Crystal; Symmetry; System; Theory; Remark; Result; experiment
Ti₃CN₂; P3̄m1, no. 164; shear strain of +3% between the [0001] and [112̄0] directions; DFT-PBE; -; "⟨d_NN⟩ 2.105 Å; minimum first-shell distance around C 2.114 Å; maximum distance from C to its first-shell neighbors 2.151 Å"; -
In₄AsN₃; P4̄3m, no. 215; -; GFN1-xTB (tight binding); -; "Hill shear modulus 15.73 GPa; Hill-averaged Young's modulus 43.90 GPa; elastic tensor component C11 92.80 GPa; elastic tensor component C12 58.35 GPa; elastic tensor component C44 14.81 GPa; Poisson's ratio (Voigt–Reuss–Hill average) 0.395"; -
IrWO₆; P4/mmm, no. 123; +1.2% uniaxial deformation along [001]; DFT-PBE; -; mean density of states in a window of roughly ±0.2 eV centred on E_F 0.396 states/eV per atom; -
PbSi₄C₅; P3m1, no. 156; -; DFT-PBEsol; -; harmonic mean of the directional hole effective masses 0.612 m_0; -
ZrAl₂CaO₆; I4̄2m, no. 121; pressure: 5 GPa; rev-vdW-DF2; -; computed direct gap E_g,dir 2.653 eV; -
Lu; P6₃/mmc, no. 194; -; DFT (LDA); -; "mean density of states in a window of roughly ±0.2 eV centred on E_F 1.604 states/eV per atom; ⟨v_F⟩ 3.326 10⁵ m/s"; -
zinc-blende ZnS; F-43m; -1.6% uniaxial strain along [001]; SCAN; -; computed direct gap E_g,dir 2.468 eV; unstrained ZnS (zincblende, F-43m): band gap = 3.68 eV (300 K)
Ru₃ThSi₂; P6/mmm, no. 191; +1% biaxial strain parallel to (112̄0); AM05; -; computed band-gap energy 0.00 eV; -
V₂LiNaSe₄; P2/m, no. 10; -0.75% uniaxial deformation along [001]; DFT-PBEsol; -; "maximum distance from V to its first-shell neighbors 2.602 Å; average lateral strain 0.212 %"; -
AlGaAsSb; P3m1, no. 156; -; DFT (r2SCAN); -; volume per atom 25.8 A^3/atom; -
Ni₃Pd; Fm3̄m, no. 225; -; DFT-PBEsol; -; E_form 0.14 eV/atom; -
ordered Ge₁.₅Si₁.₅N₄; P6̄, no. 174; (0001)-plane biaxial strain: -3%, cell clamped out of plane; DFT-PBEsol; -; "strain energy E_s 33.65 meV per atom; ⟨σ_∥⟩ (tension positive) -16.19 GPa"; -
gamma-TiAl; P4/mmm; -; DFT-PBEsol; -; "mean density of states in a window of roughly ±0.2 eV centred on E_F 0.884 states/eV per atom; ⟨v_F⟩ 3.751 10⁵ m/s"; -
ZrSnSe₃; R3m, no. 160; -; DFT (r2SCAN); -; computed direct gap E_g,dir 1.292 eV; ZrSnSe3 (orthorhombic needle-like phase, Pnma): band gap = 1.07 eV (powder, diffuse reflectance)
MoV₃O₆; R3, no. 146; -1.2% uniaxial deformation along [0001]; PET-OMat-S (machine-learned potential); doubtful: it relaxed to a cell whose proportions differ from the given one's by over 8%; "strain energy E_s 0.842 meV per atom; uniaxial stress (tension positive) -1.960 GPa"; -
Cr₃PO₇; R3m, no. 160; -; MACE-MPA-0 (machine-learned potential); -; frequency of the lowest Γ-point optical mode (negative values denote imaginary frequencies) -94.39 cm^-1; -